DFT results

CrAu5 (space group Cmmm), -2.25% biaxial strain in the (001) plane; r2SCAN-L; average DOS within approximately ±0.4 eV of the Fermi level 0.358 states/eV per atom; largest local magnetic moment (spin contribution) 3.794 μB
Nb8TeSe3 (space group I4mm); r2SCAN+D3(BJ); average DOS within approximately ±0.4 eV of the Fermi level 0.556 states/eV per atom; maximum phonon frequency at Γ (simulation cell) 262.1 cm^-1; mixing enthalpy with respect to P4/nmm Nb₂Se and P4/nmm Nb₂Te 2.715 meV atom⁻¹
CuAgSrSi₂ (space group F222); LAK; average DOS within approximately ±0.4 eV of the Fermi level 0.313 states/eV per atom
Ga5AlPSb5 (space group P3m1), on the lattice of Ga5AlPAs5; r2SCAN+SOC; average DOS within approximately ±0.4 eV of the Fermi level 0.051 states/eV per atom
Pb₅SnPt₆ (space group R32); r²SCAN; average DOS within approximately ±0.4 eV of the Fermi level 0.424 states/eV per atom
InAl₂P₃ (space group P6₃22), -3.6% (10-10) biaxial strain, out-of-plane dimension fixed; HSE; average DOS within approximately ±0.4 eV of the Fermi level 0.202 states/eV per atom; energy relative to the unstrained structure 38.87 meV atom⁻¹; average in-plane stress (tensile positive) -10.71 GPa
Fe₈WMo (space group Cmmm); r2SCAN+rVV10; average DOS within approximately ±0.4 eV of the Fermi level 0.674 states/eV per atom; spin polarization ratio near the Fermi energy -3.37 %; largest local magnetic moment (spin contribution) 2.756 μB; mixing enthalpy with respect to I4/mmm MoFe₄ and I4/mmm WFe₄ 0.657 meV atom⁻¹
Pt₃PdLu₄P₄ (space group Fmm2); HSE; average DOS within approximately ±0.4 eV of the Fermi level 0.286 states/eV per atom; mixing enthalpy with respect to P-6m2 LuPtP and P-6m2 LuPdP 0.601 meV atom⁻¹
spinel V₂MgO₄ (space group Fd-3m), +2% (001) biaxial strain; r²SCAN (remark: not the ground state); average DOS within approximately ±0.4 eV of the Fermi level 0.412 states/eV per atom; spin polarization ratio near the Fermi energy 99.68 %; largest local magnetic moment (spin contribution) 1.646 μB; energy relative to the unstrained structure -0.022 meV atom⁻¹; average in-plane stress (tensile positive) 0.366 GPa; vs lab value: V2MgO4 (Fd-3m): ordered moment 0.47 μB (for V, the component along c, at a low temperature, by neutron diffraction, on a single crystal)
La6Sb3SeS2 (space group C2/m); r²SCAN; average DOS within approximately ±0.4 eV of the Fermi level 0.450 states/eV per atom; maximum phonon frequency at Γ (simulation cell) 190.6 cm^-1; mixing enthalpy with respect to P4/mmm La₂SbSe and P4/mmm La₂SbS -0.854 meV atom⁻¹
PbMnSeTe (space group P4mm); rVV10 (remark: not the ground state); average DOS within approximately ±0.4 eV of the Fermi level 0.218 states/eV per atom; spin polarization ratio near the Fermi energy -31.35 %; maximum phonon frequency at Γ (simulation cell) 200.4 cm^-1; largest local magnetic moment (spin contribution) 4.353 μB
In3NSb2 (space group P3m1); r²SCAN; average DOS within approximately ±0.4 eV of the Fermi level 0.155 states/eV per atom